Computed values

- tetragonal Mg2SnGeP4 (space group I-4): rMS-RPBEl volume 24.0 Å³ per atom
- Ir2AuZn3 (space group P4/mmm): HSEsol volume 13.9 Å³ per atom
- Ta2NbSb (space group P42/mmc): DFT (PBEsol) volume 18.0 Å³ per atom
- orthorhombic AlInN2 (space group Pmn2_1): DFT (r2SCAN) volume 12.7 Å³ per atom
- orthorhombic InGa3Sb4 (space group Pmm2): DFT (r2SCAN) volume 30.3 Å³ per atom
- tetragonal SrCa2LaIr (space group P4/mmm): DFT (LDA) volume 34.2 Å³ per atom
- chalcopyrite CuAlS2, (110)-plane biaxial strain: +1.5%: DFT (PBEsol) volume 18.4 Å³ per atom; vs lab value: unstrained CuAlS2 (I-42d): volume = 18.57 Å³/atom (diffraction)
- orthorhombic Ca2Pt5AuAl4 (space group Cmmm), +0.75% uniaxial deformation along [001]: DFT (r2SCAN) volume 17.9 Å³ per atom
- orthorhombic tridymite (SiO2) (space group C222_1), at p = 1.5 GPa: r2SCAN-L volume 13.7 Å³ per atom; vs lab value: SiO2 (C2221) at ambient pressure: volume = 15.08 Å³/atom (diffraction)
- cubic Zr4BN3 (space group Pm-3m): hybrid DFT (HSE06) volume 12.4 Å³ per atom
- β-Ge3N4 (space group P63/m), -2% biaxial strain in the (10-10) plane: DFT (r2SCAN) volume 12.0 Å³ per atom
- monoclinic Zn2Ge2P3Sb (space group C2): DFT (PBEsol) volume 21.5 Å³ per atom
- B8 MgTe: DFT (LDA) volume 25.0 Å³ per atom; vs lab value: MgTe (P63mc): volume = 32.42 Å³/atom (diffraction)
- monoclinic InGaNSb (space group Pm): DFT (PBEsol) volume 20.3 Å³ per atom
- orthorhombic Ba4SeS2Te (space group Pmmm), +1.5% uniaxial deformation along [001]: r2SCAN+D3(BJ)-ATM volume 36.6 Å³ per atom
- MgSnCl6 (space group R-3): DFT (PBEsol) volume 23.4 Å³ per atom